DFT results

PBE predicts that trigonal CdZnSSe in P3m1, #156 (sheared by +3.38% between the [0001] and [11-20] axes) has a calculated band-gap energy of 0.6 eV. As measured, Cd0.5Zn0.5S0.5Se0.5 (wurtzite, P63mc) has a band gap of 2.43 eV (film, 300 K, optical transmission).